{"formula": "AuPd", "sg": "P3m1", "xc": "DFT (PBEsol)", "electronic density of states near the Fermi level (within about 0.2 eV) [states/eV per atom]": 1.036, "average Fermi velocity [10⁵ m/s]": 3.283, "direction-averaged Drude plasma frequency [eV]": 5.239, "intraband plasma energy for polarisation parallel to the basal plane [eV]": 5.571, "c-axis Drude plasma frequency [eV]": 4.502, "directionally averaged resistivity–mean free path product [10⁻¹⁶ Ω m²]": 9.388}
{"formula": "AlGeMn2", "sg": "I4mm", "case": "on the lattice of Mn2GaGe", "xc": "HSE06 hybrid DFT", "remark": "doubtful: it relaxed to a cell whose proportions differ from the given one's by over 8%", "electronic density of states near the Fermi level (within about 0.2 eV) [states/eV per atom]": 0.630, "average Fermi velocity [10⁵ m/s]": 2.015}
{"formula": "AlGeNi", "sg": "F-43m", "case": "+1.6% uniaxial strain along [110]", "xc": "WC", "electronic density of states near the Fermi level (within about 0.2 eV) [states/eV per atom]": 0.345, "average Fermi velocity [10⁵ m/s]": 8.769}
{"formula": "MgRhZn", "sg": "Amm2", "case": "+3% biaxial strain in the (100) plane", "xc": "DFT (PBEsol)", "electronic density of states near the Fermi level (within about 0.2 eV) [states/eV per atom]": 0.259, "elastic strain energy [meV atom⁻¹]": 17.50, "mean in-plane stress σ∥ (positive = tensile) [GPa]": 6.021}
{"formula": "CN3Nb2Ta2", "sg": "P3m1", "xc": "DFT-LDA", "electronic density of states near the Fermi level (within about 0.2 eV) [states/eV per atom]": 0.532}
{"formula": "NbRu2Ti", "sg": "Fm-3m", "xc": "WC", "electronic density of states near the Fermi level (within about 0.2 eV) [states/eV per atom]": 1.018, "average Fermi velocity [10⁵ m/s]": 3.115}
{"formula": "δ-tungsten mononitride", "case": "+1.5% shear strain between [0001] and [1-100]", "xc": "DFT (PBEsol)", "electronic density of states near the Fermi level (within about 0.2 eV) [states/eV per atom]": 0.495, "average Fermi velocity [10⁵ m/s]": 7.286, "elastic strain energy [meV atom⁻¹]": 0.864, "shear component of the stress tensor [GPa]": 1.858}
{"formula": "As3BaW", "sg": "C2/m", "xc": "optB86b-vdW", "electronic density of states near the Fermi level (within about 0.2 eV) [states/eV per atom]": 0.410}
{"formula": "Ta5W", "sg": "P-3m1", "xc": "rSCAN", "electronic density of states near the Fermi level (within about 0.2 eV) [states/eV per atom]": 1.101}
{"formula": "Sc2TiZn", "sg": "P4/mmm", "xc": "r2SCAN meta-GGA", "electronic density of states near the Fermi level (within about 0.2 eV) [states/eV per atom]": 0.879, "average Fermi velocity [10⁵ m/s]": 2.346}
{"formula": "GaIn2NSb2", "sg": "P3m1", "case": "+3% biaxial strain in the (11-20) plane", "xc": "r2SCAN+SOC", "electronic density of states near the Fermi level (within about 0.2 eV) [states/eV per atom]": 0.182, "elastic strain energy [meV atom⁻¹]": 13.29, "mean in-plane stress σ∥ (positive = tensile) [GPa]": 2.489}
{"formula": "IrRh3", "sg": "Pm-3m", "case": "+3% uniaxial strain along [001], other dimensions held", "xc": "DFT (PBEsol)", "electronic density of states near the Fermi level (within about 0.2 eV) [states/eV per atom]": 1.308, "average Fermi velocity [10⁵ m/s]": 4.938, "elastic strain energy [meV atom⁻¹]": 18.63, "stress along the uniaxial loading direction (positive for tension) [GPa]": 14.03}
{"formula": "NiPdW", "sg": "Cmcm", "xc": "r2SCAN meta-GGA", "electronic density of states near the Fermi level (within about 0.2 eV) [states/eV per atom]": 0.620}
{"formula": "AuCMo2", "sg": "R-3m", "case": "on the lattice of Nb2AuC", "xc": "r2SCAN meta-GGA", "electronic density of states near the Fermi level (within about 0.2 eV) [states/eV per atom]": 0.678, "average Fermi velocity [10⁵ m/s]": 3.932, "direction-averaged Drude plasma frequency [eV]": 4.596, "intraband plasma energy for polarisation parallel to the basal plane [eV]": 4.563, "c-axis Drude plasma frequency [eV]": 4.662, "directionally averaged resistivity–mean free path product [10⁻¹⁶ Ω m²]": 10.44}
{"formula": "alpha-IrV", "sg": "Cmmm", "case": "-1.2% uniaxial strain along [010]", "xc": "AM05", "electronic density of states near the Fermi level (within about 0.2 eV) [states/eV per atom]": 0.656, "average Fermi velocity [10⁵ m/s]": 2.769}
{"formula": "Pd3Pt5", "sg": "R-3m", "xc": "r2SCAN+D3(BJ)", "electronic density of states near the Fermi level (within about 0.2 eV) [states/eV per atom]": 1.695}
{"formula": "CaInMg", "sg": "I4/mmm", "xc": "DFT-LDA", "electronic density of states near the Fermi level (within about 0.2 eV) [states/eV per atom]": 0.647}
{"formula": "AsCdCu", "sg": "P6_3mc", "xc": "r2SCAN meta-GGA", "electronic density of states near the Fermi level (within about 0.2 eV) [states/eV per atom]": 0.090}
{"formula": "SnTi3", "sg": "Pm-3n", "xc": "DFT-LDA", "electronic density of states near the Fermi level (within about 0.2 eV) [states/eV per atom]": 1.610}
{"formula": "AlMo5", "sg": "Cmmm", "xc": "DFT (PBEsol)", "electronic density of states near the Fermi level (within about 0.2 eV) [states/eV per atom]": 0.648, "polycrystalline shear modulus in the Voigt-Reuss-Hill approximation [GPa]": 96.90, "E_VRH [GPa]": 256.1, "Poisson's ratio νH in the Hill approximation": 0.321, "isotropic aggregate VP [km/s]": 6.311, "speed of sound (shear waves, polycrystal) [km/s]": 3.239}
{"formula": "Ga3La4Ni", "sg": "Pmm2", "xc": "AM05", "electronic density of states near the Fermi level (within about 0.2 eV) [states/eV per atom]": 1.025}
{"formula": "AuRhZr2", "sg": "P4/mmm", "xc": "r2SCAN meta-GGA", "electronic density of states near the Fermi level (within about 0.2 eV) [states/eV per atom]": 1.016, "average Fermi velocity [10⁵ m/s]": 4.825, "elastic modulus C11 [GPa]": 175.2, "elastic modulus C12 [GPa]": 98.66, "elastic modulus C13 [GPa]": 167.0, "elastic modulus C33 [GPa]": 199.9}
{"formula": "rhombohedral LaFeO3", "sg": "R-3c", "measured": "LaFeO3 (Pnma): ordered moment 3.77 μB (powder, for Fe, time-of-flight neutron diffraction)", "xc": "optB86b-vdW", "electronic density of states near the Fermi level (within about 0.2 eV) [states/eV per atom]": 0.679, "DOS spin polarization near EF [%]": -52.85, "largest local spin magnetic moment μ_spin [μB]": 2.978}
{"formula": "D019 Mg3Y", "xc": "r2SCAN+SOC", "electronic density of states near the Fermi level (within about 0.2 eV) [states/eV per atom]": 0.753}